{"formula": "Pb4ZnS3Se2", "sg": "R3m", "case": "keeping the Pb4CdS3Se2 lattice", "xc": "DFT-HSE06", "remark": "without LO-TO splitting", "maximum zone-center phonon frequency (no LO-TO splitting) [1/cm]": 238}
{"formula": "PbMgSnTe3", "sg": "Imm2", "xc": "MACE-MPA-0 (machine-learned potential)", "remark": "without LO-TO splitting", "maximum zone-center phonon frequency (no LO-TO splitting) [1/cm]": 174}
{"formula": "B1 cadmium sulfide", "case": "+1% (110) biaxial strain, out-of-plane dimension fixed", "xc": "MACE-MPA-0 (machine-learned potential)", "remark": "without LO-TO splitting", "maximum zone-center phonon frequency (no LO-TO splitting) [1/cm]": 114, "measured": "CdS (F-43m): highest zone-centre phonon = 246 cm⁻¹ (film, 4.1 nm, 100 K, in situ resonant Raman)"}
{"formula": "RhCo7", "sg": "Fm-3m", "case": "on the lattice of RhCu7", "xc": "PET-OMat-S (machine-learned potential)", "remark": "without LO-TO splitting", "maximum zone-center phonon frequency (no LO-TO splitting) [1/cm]": 224}